First-principles data

With r2SCAN meta-GGA, we obtain for tetragonal Cu2FeGeS4 [#121] a DOS within ~0.4 eV of E_F of 0.123 states/eV per atom, a spin polarisation of the electronic states near the Fermi level of -41.61 % and a max. atomic spin moment m_s of 3.260 Bohr magnetons. Experiment gives Cu2FeGeS4 (I-42m) an ordered moment of 3.5 μB (for Fe, give or take 0.3, at 4.2 K, by neutron diffraction, on a powder). Calculations on a neutral Ti vacancy (site 3 of 3) in HfTi5N6 [P2/m] (24-atom cell, from the pure elements) with r2SCAN meta-GGA yield an E_form of 3.02 eV. Calculations on the (001) facet of FeB-type titanium monosilicide [#62] (7.4 Å slab) with WC yield a DOS within ~0.2 eV of E_F of 1.033 states/eV per atom. Calculations on neutral V(Ir) in tetragonal TaIrCo2 intermetallic [#123] (pure-element reservoirs, 32-atom supercell) with DFT (PBEsol) yield an E_form of 3.08 eV. With MACE-MPA-0 (machine-learned potential), we obtain for the (110) surface of rutile SnO2 [P42/mnm] (10.1 Å film) a surface energy per unit area of 1.12 J/m2. With PBE+rVV10L, we obtain for an isolated sheet of tetragonal Fe2PBr [#99] (1 layer thick) a DOS within ~0.2 eV of E_F of 0.619 states/eV per atom, a spin polarisation of the electronic states near the Fermi level of -1.68 % and a max. atomic spin moment m_s of 2.378 Bohr magnetons. With rVV10, we obtain for Au(Os) in tetragonal thorium osmium silicide (ThOs2Si2) [#139] (1 out of 10) a DOS within ~0.4 eV of E_F of 0.434 states/eV per atom. With DFT (PBE), we obtain for the (010) surface of ZrTiSiGe [P21/m] (5.6 Å film) a calculated band gap E_g of 0.00 eV. Calculations on the (001) facet of orthorhombic palladium monosilicide (15.4 Å slab) with PET-MAD-S 1.6 (machine-learned potential) yield a surface energy per unit area of 1.61 J/m2. Calculations on B substituting for Ge in BeGeS3 [R3m] (1 in 7) with PBE+D3(BJ) yield a calculated maximum gap around the Fermi energy of 0.593 eV and a calculated gap between the highest occupied and lowest unoccupied levels of 0.000 eV. With r²SCAN+D3(BJ)-ATM, we obtain for P(N) (site 2 of 2) in monoclinic tantalum niobium nitride (Ta5NbN3) [#8] (1 out of 9) (remark: doubtful: it includes the strain energy of another functional's geometry) a ΔE_sub of 3.74 eV. Calculations on tetragonal TiTaAl6 intermetallic [#123] with r2SCAN meta-GGA yield an a of 3.824 angstrom and a unit-cell edge length c of 8.551 angstrom. With DFT (PBE), we obtain for Pd2AsPBr2 [P21] (remark: doubtful: the gap is so narrow that the bands may be crossed or inverted) a calculated band gap E_g of 0.09 eV. Calculations on trigonal ordered AlP0.5Sb0.5 [#156] with DFT (PBEsol) yield an a of 4.095 angstrom, a unit-cell edge length c of 6.773 angstrom, a theoretical density of 3.491 g/cc, a mean nearest-neighbor separation of 2.452 angstrom and a mean bond length at the P site for 4-fold coordination of 2.438 angstrom. With DFT-LDA, we obtain for 1T-titanium(IV) selenide a volume of 19.7 Å3/atom. In the lab, it shows a volume of 21.60 Å³/atom (diffraction). Calculations on In(Sn) (4-fold site) in monoclinic Sn2Si4C5Ge [#6] (1 out of 4) with r2SCAN meta-GGA yield a ΔE_sub of -0.39 eV. Calculations on an isolated sheet of rhombohedral GeSb2STe3 [#160] (1 layer thick) with DFT-LDA (remark: doubtful) yield an electron affinity χ of 5.01 eV. With DFT (PBE), we obtain for the (100) surface of GdCuAs2 [P4/nmm] (3.9 Å film) a magnetic moment of 1.72 μB per atom. With PET-OMat-S (machine-learned potential), we obtain for In(Hg) (site 1 of 4) in trigonal ordered HgSe0.75Te0.25 [#156] (1 out of 16) a ΔE_sub of -0.69 eV. Calculations on the (10-10) surface of W2Ni3Si [P63/mmc] (12.3 Å film) with r2SCAN meta-GGA yield a DOS within ~0.2 eV of E_F of 1.055 states/eV per atom. Calculations on the (100) surface of Sr2ScVO6 [I4/m] (5.5 Å film) with SevenNet-l3i5 (machine-learned potential) yield a surface energy per unit area of 0.70 J/m2. Calculations on a neutral F vacancy (next to 4 Cs and 2 Rb) in Cs3RbF4 [Pm-3m] (32-atom cell) with DFT (PBE) yield a net spin magnetisation per cell of 0.926 Bohr magnetons and a max. atomic spin moment m_s of 0.129 Bohr magnetons. Calculations on rhombohedral aluminum vanadium gallium oxide (Al6VGaO12) [#146] with DFT (PBEsol) (remark: doubtful) yield a max. atomic spin moment m_s of 1.820 Bohr magnetons. With rVV10, we obtain for a sheet of rhombohedral graphite (C) [R-3m] (1 layer) a cleavage energy E_cl of 0.42 J/m2.